Simulation summary

Crystal & Space group & Case & Functional & Remark & Result & experimental value \\
\hline
trigonal Ta$_{2}$N & P$\bar{3}$1m & - & RPBE & doubtful: it includes the strain energy of another functional's geometry & formation energy from the elements -0.8 eV per atom & formation enthalpy = -270.7 kJ/mol (298.15 K, combustion bomb calorimetry) \\
hexagonal La$_{2}$O$_{3}$ & - & - & rev-vdW-DF2 & - & calculated max. energy gap near E$_{F}$ 3.789 eV; calculated gap between the highest occupied and lowest unoccupied levels 3.789 eV & band gap = 5.8 eV (hexagonal) \\
Pb2TeS & R-3m & (11-20) surface, 8.7 Å film & optB88-vdW & doubtful: it includes the strain energy of another functional's geometry & surface energy 0.4 J m⁻² & - \\
tetragonal GaAl$_{4}$As$_{5}$ & I$\bar{4}$ & (100) slab, 18.0 Å thick & hybrid DFT (HSE06) & - & calculated minimum direct band gap 1.238 eV & - \\
PbCdSSe & R3m & - & DFT (PBEsol) & - & frequency of the lowest Γ-point optical mode (negative values denote imaginary frequencies) 63.71 cm-1 & - \\
SrIn2 & - & (10-10) film, about 9 Å thick & WC & doubtful & N(E) within ~0.2 eV of E$_{F}$ 0.850 states/eV per atom & - \\
fluorite-type CoSi2 & Fm-3m & neutral Si vacancy, 48-atom cell, Si-rich & DFT (r2SCAN) & - & E$_{form}$ 2.5 eV & - \\
cubic BP & Fm$\bar{3}$m & - & DFT (LDA) & - & N(E) within ~0.4 eV of E$_{F}$ 0.356 states/eV per atom & - \\
rhombohedral CdHgSTe & R3m & (11$\bar{2}$0) slab, 6.6 Å thick & SevenNet-0 (machine-learned potential) & - & surface energy 0.1 J m⁻² & - \\
tetragonal AgCuZn$_{2}$ & P4/mmm & - & DFT (PBE) & - & lattice constant a 3.015 angstrom; length of lattice vector c 6.427 angstrom; density ρ 8.588 g/cc; ⟨d$_{NN}$⟩ 2.621 angstrom; shortest interatomic distance 2.569 angstrom & - \\
CaCN2 & R-3m & (11-20) surface, 5.6 Å film & HSE06@PBE & - & valence band maximum below the vacuum level 4.9 eV & - \\
PdAu$_{2}$ & - & slab model of the (001) surface, ~12 Å thick, outermost Au replaced by Li & DFT (PBE) & - & calculated band gap E$_{g}$ 0.0 eV & - \\
rhombohedral MgFeO$_{2}$ & R$\bar{3}$m & - & MACE-MPA-0 (machine-learned potential) & - & frequency of the lowest Γ-point optical mode (negative values denote imaginary frequencies) 145.0 cm-1 & - \\
Ti$_{2}$BC & - & slab model of the (100) surface, thickness ≈ 9 Å, indices referred to the ordered cell, Zr substituted for the outermost Ti & DFT (r2SCAN) & - & calculated band gap E$_{g}$ 0.0 eV & - \\
rh-In$_{2}$O$_{3}$ & - & (0001) slab, 7.2 Å thick & DFT (PBE) & - & valence band maximum below the vacuum level 6.7 eV & In2O3 (Ia-3): ionisation energy = 8.15 eV \\
rhombohedral WSSe & R3m & two-dimensional crystal, thickness of 4 layers & PET-OMat-S+D3(BJ) (machine-learned potential) & - & cleavage energy 0.6 J m⁻² & - \\